GGA-PBE predicts that PbSi5N8 (Pm) has a density of 4.680 g/cm³, a mean distance to the nearest neighbour of 1.773 Å, a lattice constant a of 7.737 Å, a lattice constant b of 3.017 Å, a lattice constant c of 7.931 Å and a β of the conventional cell of 118.2 °. MACE-MPA-0 (machine-learned potential) predicts that Ni3AuSn2 (P-3m1, #164) has a lowest optical phonon at the zone centre (negative if imaginary) of 65.69 cm⁻¹. PET-MAD-S 1.6 (machine-learned potential) gives alpha-tungsten trioxide (P4/nmm, #129) an elastic Debye temperature of 483.6 K. Experimentally, WO3 (phase not stated) has a Debye temperature of 380 K (1 to 55 K, calorimetric, heat capacity). GFN1-xTB (tight binding) predicts that NbW3S8 (Pmm2, #25) (+1.2% [001] uniaxial strain) has a computed band gap of 0.00 eV. r²SCAN+SOC predicts that Hg2ZnTe3 (C2, #5) (-0.5% [100] uniaxial strain) has a computed band gap of 0.77 eV. GGA-PBE predicts that rock-salt ZnO (Fm-3m) (+1.5% biaxial strain in the (001) plane) has a volume of 10.3 Å³/atom. Experiment gives unstrained ZnO (P63mc) a volume of 11.90 Å³/atom (293 K, diffraction). GGA-PBE predicts that MnNiAlSn (F-43m) has a volume of 15.7 Å³/atom. GGA-PBEsol predicts that SrZrPd2As2 (R3m, #160) has a density of 6.994 g/cm³, a mean distance to the nearest neighbour of 2.632 Å, a lattice constant a of 4.364 Å, a lattice constant c of 23.38 Å and a mean distance from the As site to its first shell of neighbours of 2.640 Å. PET-OMat-S (machine-learned potential) predicts that Y2Ni8GaAl (Cmmm, #65) (+1% equibiaxial strain in (010)) has a volume of 14.2 Å³/atom. GFN1-xTB (tight binding) predicts that β-Sn (I41/amd) has a lowest optical phonon at the zone centre (negative if imaginary) of -53.93 cm⁻¹. GGA-PBEsol gives Ba2Mn3As2O2 (I-4m2, #119) (-3% [110] uniaxial strain, lateral dimensions fixed) a mean distance to the nearest neighbour of 2.352 Å, a shortest distance from Ba to its first shell of neighbours of 2.710 Å and a longest distance from Ba to its first shell of neighbours of 2.718 Å. HSE06@PBE gives Li2TaNbO6 (P4/m) (at 10 GPa) a computed band gap of 3.97 eV. LDA predicts that Ta2ReMoP4 (Pmm2) (remark: doubtful: it includes the strain energy of another functional's geometry) has an energy of formation of -0.73 eV/atom. PET-OMAD-S (machine-learned potential) gives ZrTiN2 (P-6m2) (+0.75% biaxial strain in the (0001) plane) (remark: without LO-TO splitting) a top optical phonon of 669 cm-1. revPBE predicts that CdSnSTe (P4/mmm, #123) (keeping the PbSnSTe lattice) has a density of states within about 0.2 eV of the Fermi level of 0.193 states/eV per atom and a mean Fermi velocity of 6.649 10⁵ m/s. MACE-MPA-0 (machine-learned potential) gives PtNiCu2 (R-3m, #166) an energy of formation of -0.03 eV/atom. r²SCAN gives In2Al5AsSb4P2 (Cm, #8) (+1% [100] uniaxial strain) a hole mass (harmonic mean over directions) of 0.284 m_e. rigid-ion Morse (force field) gives CaCu2O2 (I4_1/amd, #141) (remark: doubtful: it relaxed to a cell whose proportions differ from the given one's by over 8%) a volume of 11.4 Å³/atom. SCAN predicts that K2Cu2Cl3Br3 (Cm, #8) has a density of states within about 0.2 eV of the Fermi level of 0.558 states/eV per atom. rSCAN gives Li5TaO5 (C2/m, #12) (-1.6% [100] uniaxial strain) an energy relative to the unstrained cell of 1.402 meV/atom and a uniaxial stress, positive in tension of -2.603 GPa. HSE06@PBE predicts that a sheet of InGaS2 (on the lattice of InGaSe2) has a computed band gap of 2.00 eV. HSE06@PBE gives K3As (potassium arsenide) (Fm-3m, #225) (+2% equibiaxial strain in (110)) a computed smallest direct gap of 1.184 eV. HSE06@PBE predicts that Ba3CaCl8 (Pm-3m, #221) has a computed smallest direct gap of 5.967 eV. MACE-MPA-0 (machine-learned potential) gives LaYTi2O6 (P4/mmm, #123) a bulk modulus of 210 GPa. GGA-PBE predicts that GeO2 (germanium dioxide) (Pna2_1, #33) has a volume of 16.3 Å³/atom. In the lab, GeO2 (P42/mnm) shows a volume of 9.21 Å³/atom (diffraction). RPBE gives FeSi (P213) (on the lattice of RuSi) a density of states within about 0.2 eV of the Fermi level of 0.893 states/eV per atom, a spin polarisation near the Fermi level of -75.65 % and a largest spin moment on one atom of 1.217 μB. PW91 gives MoSeTe (P-6m2, #187) a computed smallest direct gap of 0.581 eV. PBE+D3(BJ) predicts that chalcopyrite CuAlS2 (I-42d) (+1.5% uniaxial strain along [100]) has a mean electron mass of 0.20 m_e. Experimentally, unstrained CuAlS2 (I-42d) has an electron mass of 0.12 m_e (single crystal, exciton reflectivity analysis). PET-OMat-S (machine-learned potential) gives MnRhNiSn (F-43m, #216) a volume of 14.8 Å³/atom. GGA-PBE gives Hf3Si3N8 (R3, #146) (+2.25% [0001] uniaxial strain, lateral dimensions fixed) (remark: doubtful) a hole mass (harmonic mean over directions) of 2.406 m_e and an energy relative to the unstrained cell of 6.859 meV/atom. GGA-PBEsol predicts that Sr2HfTiN4 (C2/m) has a mean distance from the Ti site to its 6 nearest neighbours of 2.167 Å. GGA-PBEsol gives Ga5As4Sb (Cm) (+4.5% uniaxial strain along [010]) (remark: doubtful: the gap is so narrow that the bands may be crossed or inverted) a computed smallest direct gap of 0.153 eV.